Ga3InAsSb3 (11-20) surface (space group #160), 8.6 Å slab; HISS; calculated smallest direct gap: 1.664 eV
In2Te5(II) (space group C2/c); HSE06+D3(BJ); calculated smallest direct gap: 1.300 eV
InCsBr3 (001) surface (space group #2), 8.7 Å slab; HSE06; calculated smallest direct gap: 3.856 eV
Ga4HgAs4S (11-20) surface (space group #160), 4.0 Å slab; AM05 (remark: doubtful: the cells may differ in a second way, such as a distortion that only some of them made, so their differences needn't come from the stated change); calculated smallest direct gap: 1.799 eV
BeGeN2, (110) film, about 7 Å thick (on the ordered crystal's own axes); mTASK; calculated smallest direct gap: 2.992 eV
TiCu2Li2S4 (001) surface (space group #121), 16.8 Å slab; PBEsol; calculated smallest direct gap: 1.864 eV
PbFCl-type YOCl; HSE06@PBE; calculated smallest direct gap: 6.652 eV
Mo2WS6 (space group #8); LDA; calculated smallest direct gap: 0.899 eV
PtRb2H6 (space group #225); rVV10; calculated smallest direct gap: 3.871 eV
ZnKP (space group #194); HISS; calculated smallest direct gap: 1.983 eV
BiSbSeTe2 (space group R-3m), sheet, 2 layers; HSE06+D3(BJ); calculated smallest direct gap: 0.856 eV
B-Ta2O5 (001) surface (space group #15), 5.4 Å slab; HSE06; calculated smallest direct gap: 4.110 eV [measured: bulk Ta2O5 (Amm2): band gap 4.0 eV (powder, diffuse reflectance)]
Al2In3P4As (space group #44); r2SCAN; calculated smallest direct gap: 1.632 eV
SnPdSe4 (space group #12), 2D form, 2-layer-thick film; r²SCAN+D3(BJ); calculated smallest direct gap: 0.997 eV
Hf3Zr2S4Se6 (space group Cm); HSE06+D3; calculated smallest direct gap: 1.386 eV
In2F3 (010) surface (space group #12), 8.6 Å slab; HSE06; calculated smallest direct gap: 2.505 eV